| Crystal | Space group | Case | Method | Remark | Result | experiment |
|---|---|---|---|---|---|---|
| alpha-LaB3O6 | - | Se_O (site 1 of 3), on 1 of 36 sublattice sites | HSE06 hybrid DFT | - | computed largest eigenvalue gap in the neighborhood of the Fermi level 5.543 eV; computed gap between the highest occupied and lowest unoccupied levels 5.543 eV | - |
| ZnTe | F-43m | Ir substituting for Zn, 1 in 16 | HSE06 hybrid DFT | - | computed largest eigenvalue gap in the neighborhood of the Fermi level 1.110 eV; computed gap between the highest occupied and lowest unoccupied levels 1.110 eV; net magnetic moment of the simulation cell (spin only) 3 μB; maximum local spin moment 1.568 μB | undoped ZnTe (F-43m): band gap 2.26 eV (bulk) |
| GaAl4PAs4 | Cm | Se_As (site 4 of 4), on 1 of 16 sublattice sites | HSE06 hybrid DFT | - | computed largest eigenvalue gap in the neighborhood of the Fermi level 1.941 eV; computed gap between the highest occupied and lowest unoccupied levels 0.000 eV | - |
| Cd4ZnTe5 | I-4 | Zn_Cd[0], supercell size: 30 atoms | HSE06 hybrid DFT | - | computed largest eigenvalue gap in the neighborhood of the Fermi level 1.722 eV; computed gap between the highest occupied and lowest unoccupied levels 1.722 eV | Cd0.8Zn0.2Te (alloy, F-43m): optical gap 1.57 eV (300 K, transmission cut-on energy, optical transmission) |
| YLuF6 | Fm-3m | - | PBE0@PBE | - | computed largest eigenvalue gap in the neighborhood of the Fermi level 10.11 eV; computed gap between the highest occupied and lowest unoccupied levels 10.11 eV | - |
| fergusonite LuNbO4 | C2/c | - | HISS | - | computed largest eigenvalue gap in the neighborhood of the Fermi level 6.068 eV; computed gap between the highest occupied and lowest unoccupied levels 6.068 eV | - |
| LaAlTa2O8 | Cm | Vac_Al[0], supercell size: 48 atoms | HSE06 hybrid DFT | doubtful | computed largest eigenvalue gap in the neighborhood of the Fermi level 2.542 eV | - |
| MgCdTe2 | Pmc21 | Zn_Mg, on 1 of 8 sublattice sites | DD-RSH-CAM | - | computed largest eigenvalue gap in the neighborhood of the Fermi level 2.782 eV; computed gap between the highest occupied and lowest unoccupied levels 2.782 eV | - |
| ZrIBr2 | Amm2 | S_Br (site 1 of 3), on 1 of 16 sublattice sites | r2SCAN+D3(BJ) | doubtful | computed largest eigenvalue gap in the neighborhood of the Fermi level 0.431 eV | - |
| ZnB4O7 | Cmcm | Ge_B (site 1 of 2), on 1 of 16 sublattice sites | HSE06 hybrid DFT | - | computed largest eigenvalue gap in the neighborhood of the Fermi level 3.546 eV; computed gap between the highest occupied and lowest unoccupied levels 2.012 eV; net magnetic moment of the simulation cell (spin only) 1 μB; maximum local spin moment 0.381 μB | - |
| Ba2ScSbO6 | Fm-3m | Bi substituting for Sb, 1 in 4 | evGW@r2SCAN | - | computed largest eigenvalue gap in the neighborhood of the Fermi level 4.604 eV; computed gap between the highest occupied and lowest unoccupied levels 4.604 eV | undoped Ba2ScSbO6 (Fm-3m): band gap 4.2 eV (powder, diffuse reflectance) |
| SnGe2Si3N8 | Imm2 | - | HSE06 hybrid DFT | - | computed largest eigenvalue gap in the neighborhood of the Fermi level 3.551 eV; computed gap between the highest occupied and lowest unoccupied levels 3.551 eV | - |
| In3AlAs2Sb2 | Cm | Se_Sb (site 1 of 4), on 1 of 8 sublattice sites | HSE06 hybrid DFT | - | computed largest eigenvalue gap in the neighborhood of the Fermi level 0.230 eV; computed gap between the highest occupied and lowest unoccupied levels 0.000 eV | - |
| Sr4GeTeI2 | P2/m | Te_Sr[0] (next to 2 Ge, 3 I and 1 Te), supercell size: 32 atoms | DFT-LDA | - | computed largest eigenvalue gap in the neighborhood of the Fermi level 0.546 eV; computed gap between the highest occupied and lowest unoccupied levels 0.546 eV | - |
| Ga8Te4SeS3 | Pm | - | HSE06+D3(BJ) | - | computed largest eigenvalue gap in the neighborhood of the Fermi level 1.271 eV; computed gap between the highest occupied and lowest unoccupied levels 1.271 eV | - |
| double perovskite Ba2LuSbO6 | - | neutral Sb-on-Lu antisite, 40-atom cell | HSE06 hybrid DFT | - | computed largest eigenvalue gap in the neighborhood of the Fermi level 3.283 eV; computed gap between the highest occupied and lowest unoccupied levels 3.283 eV | - |
| CdHgSTe | Pm | Vac_Cd[0] (next to 2 S and 2 Te), supercell size: 24 atoms | HSE06 hybrid DFT | doubtful: the run may have ended in a false, metastable or unconverged electronic or spin state | computed largest eigenvalue gap in the neighborhood of the Fermi level 0.674 eV; computed gap between the highest occupied and lowest unoccupied levels 0.000 eV | - |
| Cd2HgZn2Se5 | R3m | - | DSH | - | computed largest eigenvalue gap in the neighborhood of the Fermi level 1.407 eV; computed gap between the highest occupied and lowest unoccupied levels 1.407 eV | - |
| In3Ga3PAs5 | Pm | - | GW (G0W0 from r2SCAN) | - | computed largest eigenvalue gap in the neighborhood of the Fermi level 0.929 eV; computed gap between the highest occupied and lowest unoccupied levels 0.929 eV | - |
| LiBaInCl6 | P312 | - | HSE06 hybrid DFT | - | computed largest eigenvalue gap in the neighborhood of the Fermi level 5.175 eV; computed gap between the highest occupied and lowest unoccupied levels 5.175 eV | - |
| ZnCrAlS4 | Imma | Cr_Al[0], supercell size: 28 atoms | HSE06 hybrid DFT | - | computed largest eigenvalue gap in the neighborhood of the Fermi level 2.081 eV; computed gap between the highest occupied and lowest unoccupied levels 2.081 eV; net magnetic moment of the simulation cell (spin only) 15 μB; maximum local spin moment 2.967 μB | - |
| W2SSeTe2 | P3m1 | - | evGW0@r2SCAN | - | computed largest eigenvalue gap in the neighborhood of the Fermi level 0.954 eV; computed gap between the highest occupied and lowest unoccupied levels 0.954 eV | - |
| TlCuMnSe2 | I-4m2 | - | HSE06 hybrid DFT | not the ground state | computed largest eigenvalue gap in the neighborhood of the Fermi level 1.333 eV; computed gap between the highest occupied and lowest unoccupied levels 1.333 eV; maximum local spin moment 4.406 μB | - |
| BaAl2Se2Te2 | Cccm | - | mBJ | - | computed largest eigenvalue gap in the neighborhood of the Fermi level 2.779 eV; computed gap between the highest occupied and lowest unoccupied levels 2.779 eV | - |